Calculations on rhombohedral Se in R-3 with DFT-LDA yield a calculated Eg^dir of 0.843 eV. In the lab, Se (P3221) shows a smallest direct gap of 1.95 eV (at an unstated temperature).
With DFT (PBEsol), we obtain for Pd3Al in Pm-3m (on the lattice of Pd3In) a lowest optical phonon frequency at Γ (imaginary shown as negative) of 99.05 cm^-1.
With OFR2, we obtain for Li3Zn in I4/mmm (remark: doubtful: it includes the strain energy of another functional's geometry) a ΔHf of -0.08 eV per atom.
Calculations on Au2ScMgSi2 in P-6m2 with DFT (PBEsol) yield a lowest optical phonon frequency at Γ (imaginary shown as negative) of 78.51 cm^-1.
With HISS, we obtain for NiPt2Co in P4/mmm (remark: doubtful) a lowest optical phonon frequency at Γ (imaginary shown as negative) of 118.3 cm^-1.
With HSE06 hybrid DFT, we obtain for K2NaInF6 in Fm-3m a ΔHf of -2.84 eV per atom.
With DFT-LDA, we obtain for Al2Ga2N3P in Cmm2 (remark: doubtful: the gap is so narrow that the bands may be inverted) an effective mass of electrons of 0.27 m_e.
Calculations on BaCuO4 in P-1 with HSE06 hybrid DFT yield a lowest optical phonon frequency at Γ (imaginary shown as negative) of 76.54 cm^-1.
With PBEsol+D3(BJ), we obtain for Cd2Be2STe3 in Pmm2 a calculated Eg^dir of 1.047 eV.
Calculations on 1T-VSe2 in P-3m1 with MGGAC yield an average DOS within approximately ±0.2 eV of the Fermi level of 0.514 states/eV per atom, an average Fermi velocity of 1.996 10⁵ m/s, a spin polarization around the Fermi energy of 84.81 % and a maximum spin magnetic moment on a single atom of 1.378 μ_B.
Calculations on CoFeMoSi in F-43m with DFT (PBEsol) yield a bulk modulus of 259 GPa.
Calculations on CoCaOS in Cmc21 (sheared by +3% between the [010] and [100] axes) with r2SCAN meta-GGA yield a magnetic moment of 0.00 μB per atom.
With PBEsol+SOC, we obtain for ZnRuBa2O6 in Fm-3m (+2% strain applied along the [111] axis) (remark: not the ground state) a magnetic moment of 0.20 μB per atom.
Calculations on V2CGe in P63/mmc with DFT-LDA (remark: doubtful: it includes the strain energy of another functional's geometry) yield a ΔHf of -0.57 eV per atom.
With DFT (PBEsol), we obtain for RhLiSe2 in R3m a volume per atom of 19.5 Å3/atom.
With r2SCAN meta-GGA, we obtain for HfBa2S2Se2 in I4/mmm (+1.2% (001) biaxial strain) (remark: without LO-TO splitting) a highest optical phonon frequency at Γ of 318 cm^-1.